DFT results

formula; symmetry; system; method; average volume per atom [Å³/atom]; experimental value
MgAl2; Fmmm; -; r²SCAN; 18; -
monoclinic AlIn2Cu3O6; C2/m; +3% biaxial strain in the (001) plane; PBEsol; 13; -
cubic SnTe; -; -; PBEsol; 31; volume 31.55 Å³/atom (diffraction)
rhombohedral Ni2Co3Si10; R-3m; -2.4% biaxial strain in the (11-20) plane; GFN1-xTB (tight binding); 14; -
hexagonal TlNi2Fe6Lu3; P6_3/mmc; -; PBE; 16; -
monoclinic NbTaC; P2/m; -1% biaxial strain in the (001) plane; PET-OMat-S (machine-learned potential); 14; -
zinc-blende GaAs; -; +1% biaxial strain in the (110) plane; GFN1-xTB (tight binding); 24; unstrained GaAs (F-43m): volume 22.59 Å³/atom (diffraction)
orthorhombic SnHfPb2O6; Pmm2; -; MACE-MPA-0 (machine-learned potential); 14; -
hexagonal Al3Cu3Ir2; P-6m2; -; LDA; 14; -
tetragonal Ti2LaKO6; I-42m; -; r²SCAN; 12; -
half-Heusler NiHfSi; -; -; PET-OMat-S (machine-learned potential); 16; -
rhombohedral NiCoGe2Si2; R-3m; -; PET-OMat-S (machine-learned potential); 14; -
rhombohedral WVCN; R3m; -2% uniaxial strain along [0001]; PW91; 10; -
cubic GaSc3Ge; Pm-3m; -; PET-OMAD-S (machine-learned potential); 24; -
tetragonal SnRb2ClI5; I4mm; at 2 GPa; PET-MAD-S 1.6 (machine-learned potential); 37; -
BaMgCd4Sb4; P2/m; -; PBE; 30; -